| compound | symmetry | system | theory | remark | result | experimental value |
|---|---|---|---|---|---|---|
| clausthalite (lead selenide) | - | - | rev-vdW-DF2 | - | density 8.11 g/cm³; energy above competing phases -309 meV/atom | density 8.26 g/cm³ (rock salt) |
| copper(II) phosphate | P-1 | - | Boltzmann equation in r2SCAN+U | - | share of the lattice thermal conductivity that is tunnelling between modes at 300 K by the Boltzmann equation in r2SCAN+U 6.29 %; mean width of the phonons, as a share of their frequency, at 300 K by the Boltzmann equation in r2SCAN+U 2.25 % | - |
| CaSc2Te4 | P2/m | temperature: 300, mass of: Ca, mass: 207.0 | Boltzmann equation in the hybrid HSE06, with Ca's mass set to 207 | - | mean lattice thermal conductivity at 300 K by the Boltzmann equation in HSE06, with one element's mass changed 2.22 W/(m K); lattice thermal conductivity in its best direction at 300 K by the Boltzmann equation in HSE06, with one element's mass changed 2.81 W/(m K); lattice thermal conductivity in its worst direction at 300 K by the Boltzmann equation in HSE06, with one element's mass changed 1.38 W/(m K); ratio of the best direction's lattice thermal conductivity to the worst's at 300 K by the Boltzmann equation in HSE06, with one element's mass changed 2.04; mean lattice thermal conductivity with one isotope of each element at 300 K by the Boltzmann equation in HSE06, with one element's mass changed 2.25 W/(m K); mean width of the phonons, as a share of their frequency, at 300 K by the Boltzmann equation in HSE06, with one element's mass changed 1.94 % | - |
| Li4CuNi3(PO4)4 | Pm | - | r2SCAN+U, with HSE06's ε∞ | - | highest vibration at Γ, with the longitudinal shift 1168 cm⁻¹; static birefringence 0.173 | - |
| Ru3AlSi2 | P4/mmm | - | r2SCAN | - | density 8.49 g/cm³; energy above competing phases 2 meV/atom; cohesive energy 6.04 eV/atom; states at Fermi level 0.23 per eV per atom | - |
| LaMoO3 | Pnma | temperature: 300 | r2SCAN+U | without scattering by spins | lattice thermal conductivity in its best direction at 300 K by the Boltzmann equation in r2SCAN+U 5.34 W/(m K); mean lattice thermal conductivity with one isotope of each element at 300 K by the Boltzmann equation in r2SCAN+U 5.26 W/(m K); lattice thermal conductivity along a at 300 K by the Boltzmann equation in r2SCAN+U 5.28 W/(m K); lattice thermal conductivity along b at 300 K by the Boltzmann equation in r2SCAN+U 5.01 W/(m K); lattice thermal conductivity along c at 300 K by the Boltzmann equation in r2SCAN+U 5.34 W/(m K) | - |
| FeCo7 | Fm-3m | - | r2SCAN, quasi-harmonic to first order | - | mean linear thermal expansion at 300 K by r2SCAN 9.51 10⁻⁶/K; mean linear thermal expansion from 300 to 1000 K by r2SCAN 10.2 10⁻⁶/K; mean Grüneisen parameter at 300 K by r2SCAN 1.63; thermal pressure coefficient at 300 K by r2SCAN 5.72 MPa/K | - |
| HfTiC2 | R-3m | - | r2SCAN | - | depth of absorption at 30.4 nm by TDDFT 10.9 nm; depth of absorption at 58.4 nm by TDDFT 7.1 nm; reflectance at 30.4 nm by TDDFT 1.21 %; reflectance at 58.4 nm by TDDFT 29.6 % | - |
| SrCo2(AsO4)2 | P-3 | - | r2SCAN+U | - | volume 15.7 Å³ per atom | SrCo2(AsO4)2 (P-1): volume 12.70 Å³/atom (diffraction) |
| rock-salt scandium monoselenide | - | spin-orbit: if heavy | r2SCAN | - | London penetration depth without defects in r2SCAN, with any correction for spin-orbit coupling 51 nm; spread of the superconducting gap over the Fermi surface in r2SCAN, with any correction for spin-orbit coupling 62 %; depairing current density without defects 123.35 MA/cm² | - |
| tavorite lithium manganese hydroxyphosphate | - | temperature: 300 | HSE06 | without scattering by spins | lattice thermal conductivity in its best direction at 300 K by the Boltzmann equation in HSE06 6.37 W/(m K); mean lattice thermal conductivity with one isotope of each element at 300 K by the Boltzmann equation in HSE06 5.23 W/(m K); lattice thermal conductivity along a at 300 K by the Boltzmann equation in HSE06 5.20 W/(m K); lattice thermal conductivity along b at 300 K by the Boltzmann equation in HSE06 5.32 W/(m K); lattice thermal conductivity along c at 300 K by the Boltzmann equation in HSE06 4.57 W/(m K) | - |
| Ca3VN3 | Cmcm | - | r2SCAN | - | lattice thermal conductivity in its best direction at 300 K by the Boltzmann equation in r2SCAN 9.83 W/(m K) | - |
| Sc3GaS6 | R3 | - | evGW0 from r2SCAN | - | least direct gap by evGW0 3.12 eV | - |
| Ti2Si | I4/mmm | - | r2SCAN | - | energy of formation -0.36 eV per atom | - |
| CuSc5Se4 | I4/m | - | r2SCAN | - | bulk modulus 81 GPa | - |
| Sn5O6 | P21/c | - | r2SCAN+rVV10 | - | shear modulus 29 GPa; Young's modulus 67 GPa | - |
| ZnGaAlS4 | I-4 | - | at 0 K, r2SCAN | - | largest clamped Pockels coefficient r 2.34 pm/V; largest clamped n³r over the permittivity along the field 3.39 pm/V; clamped n³r in the best direction 26.9 pm/V | - |
| CuGa2(SeO3)4 | P2_1/c | - | r2SCAN+U+rVV10 | - | energy of formation -1.22 eV per atom | - |
| ZnIn2SnP4 | I-42m | temperature: 300, mass of: Zn, mass: 40.0 | Boltzmann equation in r2SCAN+rVV10, with Zn's mass set to 40 | - | mean lattice thermal conductivity at 300 K by the Boltzmann equation in r2SCAN, with one element's mass changed 38.42 W/(m K); lattice thermal conductivity in its best direction at 300 K by the Boltzmann equation in r2SCAN, with one element's mass changed 38.49 W/(m K); lattice thermal conductivity in its worst direction at 300 K by the Boltzmann equation in r2SCAN, with one element's mass changed 38.38 W/(m K); ratio of the best direction's lattice thermal conductivity to the worst's at 300 K by the Boltzmann equation in r2SCAN, with one element's mass changed 1.00; mean lattice thermal conductivity with one isotope of each element at 300 K by the Boltzmann equation in r2SCAN, with one element's mass changed 41.07 W/(m K); mean width of the phonons, as a share of their frequency, at 300 K by the Boltzmann equation in r2SCAN, with one element's mass changed 0.30 % | - |
| Bi3ScSe6 | P2_1/m | - | AMSET without the carriers' screening of phonons (r2SCAN's bands fitted to HSE06's, with spin-orbit coupling) | - | mobility of electrons at 300 K by AMSET 30 cm²/(V s); peak power factor with electrons at 300 K by AMSET 4.6 μW/(cm K²); Seebeck coefficient with 10¹⁹ electrons per cm³ at 300 K by AMSET -251 μV/K; peak figure of merit with electrons at 300 K for an assumed lattice 0.12; mobility of electrons at 300 K by AMSET along the second-best axis 17 cm²/(V s); rate at which polar phonons scatter electrons in the pure crystal at 300 K 101.7 per ps | - |
| CdGe2As2 | R-3m | - | r2SCAN+rVV10 | - | energy of formation 0.02 eV per atom | - |
| Tl2PbO4 | Pnma | - | HSE06 | - | computed least direct gap 2.25 eV | - |
| hexagonal lithium peroxide | - | - | r2SCAN+U+rVV10 | - | density 2.42 g/cm³; energy above competing phases -45 meV/atom | density 2.26 g/cm³ |
| Y2CuSe | Cmcm | - | r2SCAN | - | bulk modulus 77 GPa | - |